DFT results

Task: estimate the MACE-MPA-0+D3(BJ) (machine-learned potential) result for SiBr2Cl (space group C2/m) (at 1.5 GPa).
Answer: V/N 30.5 Å^3/atom

Q: What does SG4 give for the Ca-Au-Zn-Sn compound CaAuZn2Sn (space group I4mm, No. 107)?
A: The V/N is 21.0 Å^3/atom.

Task: estimate the r2SCAN result for the Ca-Y-Pd-Ag compound CaYPdAg (space group F-43m, No. 216).
Answer: V/N 22.6 Å^3/atom

Task: estimate the PBEsol result for the Ba-Pd-Zn-Ga compound BaPdZnGa (space group Cm, No. 8).
Answer: V/N 23.8 Å^3/atom

Q: What does r²SCAN+rVV10 give for tin telluride (Sn2Te3) (space group C2/m, No. 12)?
A: The V/N is 31.8 Å^3/atom.

Q: What does r²SCAN+D3(BJ) give for SiO2 (space group P-3m1)?
A: The V/N is 9.3 Å^3/atom.
Experiment gives SiO2 (P3121) a volume of 12.56 Å³/atom (diffraction).

Task: estimate the HSE06 result for CrB-type YGe.
Answer: V/N 22.6 Å^3/atom

Q: What does r²SCAN+rVV10 give for the Ta-Mn-Ga compound TaMn2Ga (space group P4/mmm, No. 123)?
A: The V/N is 13.5 Å^3/atom.

Task: estimate the HSE06 result for SnPb5Si4Ge2 (space group Cm).
Answer: V/N 29.5 Å^3/atom

Q: What does r2SCAN give for tantalum molybdenum nitride (TaMoN) (space group P4/nmm, No. 129)?
A: The V/N is 12.3 Å^3/atom.
Measurements on it find a volume of 12.34 Å³/atom (diffraction).

Q: What does PBEsol give for ordered Hf2.5Zr0.5GaN (space group Amm2, No. 38)?
A: The V/N is 16.1 Å^3/atom.

Q: What does r²SCAN+rVV10 give for BTeF (space group R3m, No. 160)?
A: The V/N is 19.7 Å^3/atom.

Task: estimate the r2SCAN result for In3S2 (space group R-3m).
Answer: V/N 24.8 Å^3/atom

Q: What does MACE-MPA-0 (machine-learned potential) give for LaRhSi3 (space group Fmm2)?
A: The V/N is 18.3 Å^3/atom.

Q: What does LDA give for the Nb-Cr-Mn compound Nb2CrMn (space group Fm-3m, No. 225)?
A: The V/N is 13.8 Å^3/atom.

Q: What does PET-OMAD-S (machine-learned potential) give for Zn2AsBr (space group P-4m2, No. 115)?
A: The V/N is 24.3 Å^3/atom.

Task: estimate the optB88-vdW result for ordered Cd0.25Zn0.25Hg0.5Se0.25Te0.75 (space group Cm, No. 8).
Answer: V/N 33.7 Å^3/atom

Q: What does SevenNet-l3i5 (machine-learned potential) give for BeZnCdTe3 (space group Cc)?
A: The V/N is 29.3 Å^3/atom.

Task: estimate the PBEsol result for silver strontium bromide (AgSr2Br5) (space group C2/c, No. 15).
Answer: V/N 28.7 Å^3/atom

Task: estimate the SevenNet-l3i5 (machine-learned potential) result for Ca2O2Cl3 (space group C2/m, No. 12).
Answer: V/N 23.4 Å^3/atom

Task: estimate the BLYP result for D022 VNi3 (space group I4/mmm, No. 139).
Answer: V/N 11.7 Å^3/atom
When it is measured, the volume is 11.14 Å³/atom (diffraction).

Q: What does PBEsol give for lanthanum niobium sulfide (LaNbS4) (space group P2/c, No. 13)?
A: The V/N is 22.7 Å^3/atom.

Q: What does PBEsol give for scandium(III) selenide (space group R-3c, No. 167)?
A: The V/N is 23.5 Å^3/atom.

Task: estimate the PET-MAD-S 1.6 (machine-learned potential) result for SnSi3 (space group P-4m2) (at 2 GPa).
Answer: V/N 22.9 Å^3/atom

Q: What does r²SCAN+rVV10 give for yttrium lutetium gallium oxide (Y2LuGaO) (space group P4/mmm, No. 123) (at 15 GPa)?
A: The V/N is 17.6 Å^3/atom.

Task: estimate the PBEsol result for ordered Hf0.5Zr0.5O2 (space group Cmmm, No. 65) (at 3 GPa).
Answer: V/N 12.4 Å^3/atom

Q: What does PET-OMAD-S (machine-learned potential) give for Cu2HgTiSe2Te2 (space group Fmm2, No. 42)?
A: The V/N is 25.3 Å^3/atom.

Q: What does LDA give for MgTiIr2 (space group Fm-3m)?
A: The V/N is 14.0 Å^3/atom.

Task: estimate the PET-OMat-S (machine-learned potential) result for D019 Mn3Ge (+0.8% biaxial strain in the (0001) plane).
Answer: V/N 11.9 Å^3/atom

Q: What does PET-OMAD-S (machine-learned potential) give for the Pt-Au compound PtAu4 (space group I4/m, No. 87)?
A: The V/N is 16.5 Å^3/atom.

Q: What does PBEsol give for Cd2Zn4SeS5 (space group P1) (+1% uniaxial strain along [001])?
A: The V/N is 21.5 Å^3/atom.

Q: What does r²SCAN-L give for indium gallium nitride (In2GaN3) (space group P3m1, No. 156)?
A: The V/N is 14.4 Å^3/atom.